HISS gives Ca3Mg3La4 (space group P2/m) (remark: doubtful: the cells may differ in a second way, such as a distortion that only some of them made, so their differences needn't come from the stated change) a mean atomic volume of 36.0 Å³ per atom.

r2SCAN predicts that Sr2SnO2SeS (space group Cm) has a mean atomic volume of 20.8 Å³ per atom.

LDA gives ZrNiCuAl (space group No. 186) a mean atomic volume of 14.2 Å³ per atom.

N12 predicts that Co5Si (space group No. 38) has a mean atomic volume of 10.4 Å³ per atom.

rSCAN gives rock salt zirconium monocarbide (space group No. 225) a mean atomic volume of 13.0 Å³ per atom. In experiments on it, the volume is 12.98 Å³/atom (298 K, diffraction).

rev-vdW-DF2 gives CaZr2Ru2 (space group I4/mmm) a mean atomic volume of 21.8 Å³ per atom.

HSE06 predicts that CdHfF6 (space group Fm-3m) has a mean atomic volume of 18.9 Å³ per atom.

HSE06 predicts that BiSbO4 (bismuth antimonate) (space group No. 88) has a mean atomic volume of 13.6 Å³ per atom. As measured, BiSbO4 (C2/c) has a volume of 12.86 Å³/atom (293 K, diffraction).

PET-OMat-S+D3(BJ) (machine-learned potential) predicts that HfSSe (space group No. 156) (-1.6% equibiaxial strain in (0001)) has a mean atomic volume of 22.3 Å³ per atom.

r²SCAN+D3(BJ) gives alpha-krypton difluoride (under 4 GPa) a mean atomic volume of 15.5 Å³ per atom.

AM05 predicts that Li2PtSn (space group No. 216) has a mean atomic volume of 15.4 Å³ per atom.

PBEsol predicts that AgLiZnTe2 (space group P3m1) has a mean atomic volume of 23.7 Å³ per atom.